Simulation summary

Task: estimate the r2SCAN result for SrMnHgP₂ (P2₁/m).
Answer: volume 22.6 Å3/atom

Q: What does r2SCAN+D3 give for SrPtCl₆ (R-3m)?
A: The volume is 25.7 Å3/atom.

Task: estimate the r2SCAN+rVV10 result for Ba₂SrI₆ (P-62m).
Answer: volume 39.8 Å3/atom

Task: estimate the HSE06 result for CsCuS (Cmcm).
Answer: volume 39.1 Å3/atom

Q: What does r2SCAN give for KBaNb2N4 (P4mm)?
A: The volume is 16.8 Å3/atom.

Task: estimate the r2SCAN result for LiTaMoO6 (Pbcn).
Answer: volume 11.1 Å3/atom

Task: estimate the r2SCAN+rVV10 result for lead tetrafluoride (R-3c).
Answer: volume 15.9 Å3/atom
In the lab, PbF4 (I4/mmm) shows a volume of 14.48 Å³/atom (diffraction).

Q: What does r2SCAN give for Ti₂ZnB₂ (P4/mbm)?
A: The volume is 11.0 Å3/atom.

Q: What does r2SCAN+rVV10 give for Tl₂NiSiSe₄ (I4/mcm)?
A: The volume is 25.0 Å3/atom.

Task: estimate the r2SCAN result for tetragonal barium cyanamide.
Answer: volume 16.3 Å3/atom

Q: What does PBE give for TaSeS (R3m)?
A: The volume is 23.5 Å3/atom.

Q: What does r2SCAN give for Zn2(BF4)As (P212121)?
A: The volume is 15.9 Å3/atom.

Task: estimate the r2SCAN+rVV10 result for Li₃Cu₂S₃ (R-3m).
Answer: volume 14.9 Å3/atom

Q: What does r2SCAN+rVV10 give for NdIr₂PtB₂ (Cmmm)?
A: The volume is 13.8 Å3/atom.

Task: estimate the r2SCAN result for Zr₃Mo₂Al₃B (P-62m).
Answer: volume 16.7 Å3/atom

Task: estimate the optB86b-vdW result for Zr₅HTe₄ (I4/m).
Answer: volume 22.3 Å3/atom

Task: estimate the r2SCAN result for HfPtGe (Pnma).
Answer: volume 16.8 Å3/atom

Task: estimate the r2SCAN result for BaZnSbP (Imm2).
Answer: volume 26.5 Å3/atom

Task: estimate the r2SCAN+rVV10 result for AcGeBi (Cmcm).
Answer: volume 30.7 Å3/atom

Q: What does r2SCAN give for molybdenum monocarbide (R3m)?
A: The volume is 10.4 Å3/atom.

Q: What does r2SCAN give for Th₃PdAl₅ (P-62m)?
A: The volume is 22.3 Å3/atom.

Task: estimate the r2SCAN+rVV10 result for Na₂TlSbSe₃ (P2₁3).
Answer: volume 27.9 Å3/atom

Q: What does r2SCAN+rVV10 give for CsCd₂AsI₂ (P-4m2)?
A: The volume is 37.2 Å3/atom.

Q: What does r2SCAN+rVV10 give for BaAuSnBi (Cmcm)?
A: The volume is 30.6 Å3/atom.

Q: What does PBE give for GaSF (P-6m2)?
A: The volume is 18.6 Å3/atom.

Task: estimate the r2SCAN+rVV10 result for Na₂AuBi (P6₃/mmc).
Answer: volume 25.1 Å3/atom

Task: estimate the r2SCAN+rVV10 result for potassium tetrachloroborate (I4₁/a).
Answer: volume 24.6 Å3/atom

Q: What does r2SCAN+rVV10 give for Zn₇O₆Cl₂ (P-4m2)?
A: The volume is 13.7 Å3/atom.

Task: estimate the rev-vdW-DF2 result for AlAsS4 (I-4).
Answer: volume 23.4 Å3/atom

Q: What does r2SCAN give for ZrAuAl (Pnma)?
A: The volume is 18.5 Å3/atom.

Task: estimate the r2SCAN+rVV10 result for cesium hexabromotungstate(IV) (Fm-3m).
Answer: volume 33.6 Å3/atom
Experimentally, it has a volume of 34.34 Å³/atom (diffraction).

Task: estimate the r2SCAN+rVV10 result for AuGaTe2 (I-42d).
Answer: volume 29.6 Å3/atom